{"compound": "C14H24Sn2", "space_group": "C2/m", "method": "rVV10", "V/N [Å³/atom]": 10.5}
{"compound": "Nb2Mo5", "space_group": "C2/m", "method": "PET-OMAD-S (machine-learned potential)", "V/N [Å³/atom]": 15.9}
{"compound": "Pt4NiCu5", "space_group": "P4/mmm, #123", "method": "EAM (force field)", "remark": "doubtful: it relaxed to a cell whose proportions differ from the given one's by over 8%", "V/N [Å³/atom]": 12.5}
{"compound": "C6H8O4", "space_group": "P1", "system": "at 1 GPa", "method": "rVV10", "V/N [Å³/atom]": 8.3, "measured": "C6H8O4 (P1) at ambient pressure: volume = 9.21 Å³/atom (293 K, diffraction)"}
{"compound": "CaMgHg2Zn3S7", "space_group": "Cm, #8", "system": "at 1.5 GPa", "method": "DFT-HSE06", "V/N [Å³/atom]": 22.8}
{"compound": "U2Fe3Si", "space_group": "P6_3/mmc, #194", "method": "MACE-MPA-0 (machine-learned potential)", "V/N [Å³/atom]": 14.2}
{"compound": "alpha-Ti3Au", "space_group": "Pm-3m, #221", "method": "BLYP", "V/N [Å³/atom]": 17.5, "measured": "volume = 17.83 Å³/atom (diffraction)"}
{"compound": "Co2NiIr2Al5", "space_group": "P-1, #2", "method": "MACE-MPA-0 (machine-learned potential)", "V/N [Å³/atom]": 12.7}
{"compound": "rock-salt SrO", "space_group": "Fm-3m, #225", "system": "biaxially strained by +2% in the (110) plane", "method": "PET-OMAD-S (machine-learned potential)", "V/N [Å³/atom]": 17.3, "measured": "unstrained SrO (Fm-3m): volume = 14.99 Å³/atom (diffraction)"}
{"compound": "Rh8Ni", "space_group": "I4/mmm, #139", "method": "DFT-PBEsol", "V/N [Å³/atom]": 13.2}
{"compound": "YPdAl5", "space_group": "P4/mmm", "method": "rVV10", "V/N [Å³/atom]": 18.6}
{"compound": "CaPt2AlGa", "space_group": "P4/nmm", "method": "PET-MAD-S 1.6 (machine-learned potential)", "V/N [Å³/atom]": 18.6}
{"compound": "MnFe5Co6", "space_group": "Cmmm, #65", "method": "PET-OMat-S (machine-learned potential)", "V/N [Å³/atom]": 10.3}
{"compound": "CrRu8", "space_group": "I4/mmm, #139", "method": "GFN1-xTB (tight binding)", "V/N [Å³/atom]": 13.7}
{"compound": "Pb3SiO", "space_group": "Pm-3m", "method": "MACE-MPA-0 (machine-learned potential)", "V/N [Å³/atom]": 24.9}
{"compound": "ordered TiSe0.75S0.25", "space_group": "C2, #5", "method": "DFT-PBEsol", "V/N [Å³/atom]": 15.9}
{"compound": "CaPbC2O6", "space_group": "R-3, #148", "method": "TM", "V/N [Å³/atom]": 13.4}
{"compound": "Ba8Cu3Au3Zn2", "space_group": "Fmm2, #42", "system": "Fmm2 ordering, 100% unlike pairs", "method": "DFT-r2SCAN", "V/N [Å³/atom]": 34.0}
{"compound": "W", "method": "DFT-HSE06", "V/N [Å³/atom]": 15.8, "measured": "volume = 15.85 Å³/atom (298 K, diffraction)"}
{"compound": "HfCrN", "space_group": "P4/nmm, #129", "system": "+1% uniaxial strain parallel to [001]", "method": "DFT-PBEsol", "V/N [Å³/atom]": 11.7}
{"compound": "Hf5MoCo4", "space_group": "P4/mmm, #123", "method": "DFT-r2SCAN", "V/N [Å³/atom]": 16.4}
{"compound": "B20 MnSi", "space_group": "P213", "system": "+0.5% biaxial strain in the (110) plane", "method": "DFT-PBEsol", "V/N [Å³/atom]": 11.3, "measured": "unstrained MnSi (P213): volume = 11.84 Å³/atom (diffraction)"}
{"compound": "Cs2RbAsF6", "space_group": "Fm-3m, #225", "method": "MACE-MPA-0 (machine-learned potential)", "V/N [Å³/atom]": 22.0}
{"compound": "LiTaS3", "space_group": "Pnma, #62", "method": "DFT-PBEsol", "V/N [Å³/atom]": 18.2}
{"compound": "In4AsSb3", "space_group": "I-42m", "method": "AM05", "V/N [Å³/atom]": 33.7}
{"compound": "ordered Fe2Si1.5Ge1.5", "space_group": "C222, #21", "system": "-1.5% uniaxial strain parallel to [001]", "method": "DFT-r2SCAN", "V/N [Å³/atom]": 12.4}
{"compound": "Zr2PdLi3Al2", "space_group": "P3m1, #156", "method": "HSEsol", "V/N [Å³/atom]": 16.4}
{"compound": "SrCoCuGa2", "space_group": "P4/mmm, #123", "method": "DFT-PBEsol", "V/N [Å³/atom]": 19.0}
{"compound": "Pb4SSeTe2", "space_group": "Imma, #74", "system": "Imma ordering, 46% unlike pairs", "method": "DFT-r2SCAN", "V/N [Å³/atom]": 31.3}
{"compound": "Mo4IrRhAl6", "space_group": "P-3m1", "method": "PET-OMAD-S (machine-learned potential)", "V/N [Å³/atom]": 14.3}
{"compound": "Sn3Ti3CoSeS", "space_group": "P-6, #174", "method": "SG4", "V/N [Å³/atom]": 18.0}
{"compound": "NpAu2Sn2", "space_group": "I4/mmm, #139", "method": "DFT-PBEsol", "remark": "not the ground state", "V/N [Å³/atom]": 22.9}